Simulation summary

PBEsol predicts that AgTaWMo (space group Cmm2, No. 35) has a lowest optical phonon at the zone centre (negative if imaginary) of 27.56 cm⁻¹, an electron-phonon coupling constant λ of 0.748 and an electrons' mean free path at 300 K of 5.142 nm. PBEsol predicts that Cs2KMoBr6 (space group Fm-3m, No. 225) has a net magnetic moment of 0.3 μB per atom. PBEsol gives PdAuIn2 (space group P-3m1, No. 164) a volume of 21 Å³ per atom. LDA gives CsNaHgF6 (space group P3m1, No. 156) a computed band gap of 0.0 eV. PBEsol+DMFT gives MnNiO2 (space group Cmmm) a largest lasting moment of a d shell in the paramagnet of 4.790 μB and a largest instantaneous moment of a d shell of 4.810 μB. PBEsol predicts that AuAgF6 (space group P312, No. 149) has a shear modulus (Hill average) of 13.46 GPa, a Young's modulus (Hill average) of 36.28 GPa, an elastic constant C11 of 46.83 GPa, an elastic constant C12 of 27.43 GPa and an elastic constant C13 of 39.80 GPa. PBE0-1/3 predicts that Ag2CdSiS4 (space group Pmn21) has a volume of 22 Å³ per atom. RPA@PBEsol gives Ti4Cu3Hg (space group I4/mmm, No. 139) (remark: doubtful: it includes the strain energy of another functional's geometry) a formation energy of 0.0 eV per atom. PBEsol predicts that Hf2PbN (space group P63/mmc, No. 194) has a density of states within about 0.2 eV of the Fermi level of 0.402 states/eV per atom, a shear modulus (Hill average) of 68.42 GPa, a Young's modulus (Hill average) of 178.1 GPa, an elastic constant C11 of 237.3 GPa, an elastic constant C12 of 95.71 GPa and an elastic constant C13 of 112.5 GPa. optPBE-vdW predicts that BaHgGa2Al (space group I-4m2, No. 119) has a volume of 25 Å³ per atom. MS-PBEl predicts that Cr3Cu2 (space group I4/mmm, No. 139) (under 4 GPa) (remark: doubtful) has a density of states within about 0.2 eV of the Fermi level of 0.404 states/eV per atom, a spin polarisation near the Fermi level of 24.59 % and a largest spin moment on one atom of 2.721 μB. revPBE0 predicts that Na2La4Ta2S11O (space group P1, No. 1) has a computed band gap of 3.0 eV. WC predicts that Mn2GaB6 (space group R-3m, No. 166) (at the lattice parameters of Al2GaB6) has a net magnetic moment of 0.6 μB per atom. AM05 gives Mg3Y6Cu2Ni (space group Cmmm, No. 65) a density of states within about 0.4 eV of the Fermi level of 0.869 states/eV per atom. r2SCAN+D3(BJ) predicts that GaBP2 (space group R3m, No. 160) (+3% strain along the [1-100] axis, no transverse cell relaxation) has an energy relative to the unstrained cell of 9.151 meV/atom and a uniaxial stress, positive in tension of 6.082 GPa. r2SCAN predicts that Ru2Pt (space group P-62m, No. 189) (at the lattice parameters of Ru2Ni) has a density of states within about 0.2 eV of the Fermi level of 1.007 states/eV per atom, a Drude plasma energy (mean over directions) of 6.294 eV, a Drude plasma energy (along c) of 6.662 eV, a resistivity times mean free path, ρλ (mean over directions) of 5.793 10⁻¹⁶ Ω m², a resistivity times mean free path, ρλ (in the basal plane) of 6.867 10⁻¹⁶ Ω m² and a resistivity times mean free path, ρλ (along c) of 4.411 10⁻¹⁶ Ω m². LDA predicts that Fe3Al2Sn (space group P-3m1, No. 164) (remark: doubtful: it includes the strain energy of another functional's geometry) has a formation energy of -0.1 eV per atom. optB88-vdW predicts that L12 MnNi3 (uniaxially strained by -1% along [110]) has a computed band gap of 0.0 eV. As measured, unstrained MnNi3 (ordered fcc, Pm-3m) has a band gap of 0 eV (metallic, no gap). PET-OMAD-S (machine-learned potential) predicts that Bi2GeO5 (space group Cmc21, No. 36) ((100)-plane biaxial strain: +0.75%) has a volume of 15 Å³ per atom. In experiments on unstrained Bi2GeO5 (Cmc21), the volume is 14.46 Å³/atom (diffraction). PBEsol gives MnTiNbAu (space group Cmm2, No. 35) a net magnetic moment of 0.6 μB per atom. PBEsol predicts that TlInCl2F4 (space group C2/m) has a mean electron effective mass of 0.57 electron masses. PBEsol gives SrCaPt2Ga (space group Imm2) (-0.5% biaxial strain in the (010) plane) a computed band gap of 0.0 eV. MN15 gives KInO2 (space group P63/mmc) (on the lattice of KRhO2) a computed band gap of 6.2 eV. HSE06 predicts that PbZrO3 (space group R3c, No. 161) has a computed band gap of 4.1 eV.